| Formula | Space group | System | Functional | Remark | Volume [Å³ per atom] | measured |
|---|---|---|---|---|---|---|
| MgPd2Al | Fm-3m | - | MS2 | - | 14.7 | - |
| calcium gold zinc silicide (CaAuZn2Si) | I4mm | under uniaxial strain of -1.2% in the [100] direction | PBEsol | - | 18.2 | - |
| titanium tantalum carbide (TiTa2C2) | Immm | - | WC | - | 12.6 | - |
| mercury selenide (HgSe) | Cmc21 | - | Stillinger-Weber (force field) | - | 28.1 | HgSe (F-43m): volume = 27.98 Å³/atom (diffraction) |
| CdHgTe2 | Pmn21 | at 1 GPa | PBEsol | - | 33.6 | - |
| CaZnBi intermetallic | I4/mmm | - | optB86b-vdW | - | 25.8 | - |
| Ga2Al2TeS3Se2 | P1 | - | MACE-MPA-0 (machine-learned potential) | - | 25.8 | - |
| calcium silver gold oxide (Ca2AgAuO4) | C2/m | - | vdW-DF | - | 14.7 | - |
| hafnium manganese oxide (Hf3MnO) | Pm-3m | - | PBEsol | - | 16.2 | - |
| strontium calcium phosphide (SrCa2P2) | P-3m1 | - | r2SCAN | - | 28.7 | - |
| RbPBr6 | C2/m | - | HSE06 | - | 37.5 | - |
| ordered In0.5Al0.5N | R3m | +3% equibiaxial strain in (10-10) | SevenNet-0 (machine-learned potential) | - | 13.8 | - |
| Rb2LaBiTeS3 | Pm | - | CAM-B3LYP | - | 33.4 | - |
| titanium vanadium palladium germanide (Ti2VPd3Ge3) | Amm2 | - | PET-OMAD-S (machine-learned potential) | not the ground state | 14.9 | - |
| K2SnH6 | P-3m1 | - | rMS-RPBEl | - | 16.4 | - |
| ScTiNO2 | I212121 | - | r2SCAN+rVV10 | - | 10.7 | - |
| Ag2HgSnS3Te | Cm | - | rev-vdW-DF2 | - | 27.2 | - |
| Cs4Au2SbP | Amm2 | - | PBEsol+D3(BJ) | - | 34.1 | - |
| cesium magnesium rhodium chloride (CsMgRhCl6) | P312 | - | r2SCAN | - | 30.2 | - |
| chalcopyrite AgGaSe2 | I-42d | - | LAK | - | 26.4 | volume = 24.26 Å³/atom (diffraction) |
| hexagonal TiB2 | - | under uniaxial strain of -0.75% in the [11-20] direction | r2SCAN | - | 8.5 | unstrained TiB2 (P6/mmm): volume = 8.55 Å³/atom (diffraction) |
| barium aluminum molybdenum oxide (Ba3Al2MoO9) | P-3m1 | 4 GPa | PET-OMAD-S (machine-learned potential) | - | 11.9 | - |
| bcc SF6 | - | 8 GPa | PBEsol+D3(BJ) | - | 10.6 | SF6 (C2/m) at ambient pressure: volume = 12.64 Å³/atom (diffraction) |
| HfSe3 | P21/m | -0.75% uniaxial strain along [010] | r2SCAN+D3(BJ) | - | 23.5 | - |
| TaNb2Rh3 intermetallic | P4/mmm | - | r2SCAN | - | 15.6 | - |
| VNb3 | Fm-3m | - | MACE-MPA-0 (machine-learned potential) | - | 17.2 | - |
| ordered Sc0.75Al0.25N | Amm2 | - | HISS | - | 13.7 | - |
| Ga4BiSb3 | P-43m | - | mBEEF | - | 29.7 | - |
| strontium bismuth oxide (SrBi2O4) | C2/m | under uniaxial strain of +2% in the [001] direction | r2SCAN+rVV10 | - | 18.0 | - |
| InGa3N3Sb | Pm | - | HSE06 | - | 18.1 | - |
| W2Mo2Si7Ge | I4mm | - | r2SCAN | - | 13.6 | - |
| tetragonal CoFe | - | - | r2SCAN+rVV10 | - | 11.0 | CoFe (Pm-3m): volume = 11.66 Å³/atom (diffraction) |